{"compound": "ScGa2AlN4", "space_group": "Cm", "method": "GGA-PBE", "formation energy per atom [eV atom⁻¹]": -0.72}
{"compound": "4H-ZnS", "method": "r²SCAN", "remark": "doubtful: it includes the strain energy of another functional's geometry", "formation energy per atom [eV atom⁻¹]": -0.98, "experiment": "ZnS (F-43m): formation enthalpy -206.1 kJ/mol"}
{"compound": "PdNiGe2", "space_group": "Pmn21", "method": "GGA-PBEsol", "formation energy per atom [eV atom⁻¹]": -0.40}
{"compound": "Na4Au2CTe", "space_group": "Amm2", "method": "GGA-PBEsol", "formation energy per atom [eV atom⁻¹]": -0.01}
{"compound": "Ga2B4N3P3", "space_group": "Cm", "method": "PBE+D4", "remark": "doubtful: it includes the strain energy of another functional's geometry", "formation energy per atom [eV atom⁻¹]": -0.34}
{"compound": "LiCoPO4", "space_group": "I-4", "method": "MS2", "remark": "doubtful: it includes the strain energy of another functional's geometry", "formation energy per atom [eV atom⁻¹]": -2.14}
{"compound": "YSc2InN4", "space_group": "I-4m2", "method": "PET-MAD-S 1.6 (machine-learned potential)", "formation energy per atom [eV atom⁻¹]": -1.56}
{"compound": "BaMg2Sb2", "space_group": "Cmc21", "method": "GGA-PBEsol", "formation energy per atom [eV atom⁻¹]": -0.70}
{"compound": "HgBiO2", "space_group": "P63/mmc", "method": "r²SCAN", "remark": "doubtful: it includes the strain energy of another functional's geometry", "formation energy per atom [eV atom⁻¹]": -0.64}
{"compound": "HfSnSe4", "space_group": "P-4m2", "method": "PW91", "formation energy per atom [eV atom⁻¹]": -0.62}
{"compound": "SnSe", "space_group": "P63/mmc", "method": "LDA", "formation energy per atom [eV atom⁻¹]": -0.37, "experiment": "SnSe (Pnma): formation enthalpy -0.46 eV/atom (298.15 K)"}
{"compound": "ZrTiV2O8", "space_group": "Cm", "method": "GGA-PBEsol", "formation energy per atom [eV atom⁻¹]": -2.81}
{"compound": "SnSSe", "space_group": "P3m1", "method": "LDA", "formation energy per atom [eV atom⁻¹]": -0.43}
{"compound": "infinite-layer CaCuO2", "method": "GGA-PBE", "formation energy per atom [eV atom⁻¹]": -1.74}
{"compound": "MnP-type PtGe", "space_group": "Pnma", "method": "PET-OMat-S (machine-learned potential)", "formation energy per atom [eV atom⁻¹]": -0.46, "experiment": "formation enthalpy -90.79 kJ/mol, or -0.4705 eV/atom (direct synthesis calorimetry)"}
{"compound": "WCo2Cu", "space_group": "P3m1", "method": "GGA-PBE", "remark": "doubtful: it includes the strain energy of another functional's geometry", "formation energy per atom [eV atom⁻¹]": 0.29}